Calculated properties

Q: What does r2SCAN meta-GGA give for AuHg [P63/mmc]?
A: The volume per atom is 23 Å^3/atom.

Task: estimate the DFT (PBE) result for hexagonal ordered VSe₀.₅S₀.₅ [P-6m2] (remark: not the ground state).
Answer: volume per atom 16 Å^3/atom

Q: What does PET-OMAD-S (machine-learned potential) give for tetragonal HfZr₂TiO₈ [P-42m] (external pressure of 7.5 GPa)?
A: The volume per atom is 10 Å^3/atom.

Task: estimate the DFT (PBEsol) result for orthorhombic W₂AlN₃ [Immm] (external pressure of 12 GPa).
Answer: volume per atom 9 Å^3/atom

Task: estimate the DFT-LDA result for CuAu-ordered CuInTe₂ (external pressure of 2 GPa).
Answer: volume per atom 28 Å^3/atom
As measured, CuInTe2 (I-42d) at ambient pressure has a volume of 29.33 Å³/atom (diffraction).

Task: estimate the DFT (PBE) result for orthorhombic IrCoCu₂Al₄ [Cmm2] (uniaxial strain ∥ [010]: +1.5%).
Answer: volume per atom 13 Å^3/atom

Task: estimate the PET-OMAD-S (machine-learned potential) result for cubic K₂GaBO₄ [F-43m] (external pressure of 5 GPa).
Answer: volume per atom 13 Å^3/atom

Task: estimate the DFT (PBEsol) result for orthorhombic CsSrBr₃ [Pnma].
Answer: volume per atom 38 Å^3/atom

Q: What does DFT (PBE) give for MgCdZn3S5 [R3m]?
A: The volume per atom is 22 Å^3/atom.

Q: What does r2SCAN meta-GGA give for antifluorite Rh₂P?
A: The volume per atom is 14 Å^3/atom.
In the lab, it shows a volume of 13.90 Å³/atom (diffraction).

Task: estimate the r2SCAN meta-GGA result for TiRu3Al6 [Amm2] (-1% biaxial strain in the (010) plane).
Answer: volume per atom 14 Å^3/atom

Q: What does PET-OMat-S (machine-learned potential) give for orthorhombic YScSb₄ [Amm2] (external pressure of 1 GPa)?
A: The volume per atom is 26 Å^3/atom.

Q: What does r2SCAN meta-GGA give for fluorite-type SnO2 [Fm-3m] (remark: doubtful)?
A: The volume per atom is 11 Å^3/atom.
When SnO2 (P42/mnm) is measured, the volume is 11.92 Å³/atom (diffraction).

Task: estimate the Stillinger-Weber (force field) result for trigonal Cd₈SSe₄Te₃ [P3m1].
Answer: volume per atom 30 Å^3/atom

Task: estimate the PET-OMAD-S (machine-learned potential) result for orthorhombic Ti₈CN₃ [C222].
Answer: volume per atom 13 Å^3/atom

Q: What does DFT-LDA give for orthorhombic ordered Sn₀.₂Si₀.₃Ge₀.₅ [Imm2] (uniaxial strain ∥ [010]: +3%)?
A: The volume per atom is 23 Å^3/atom.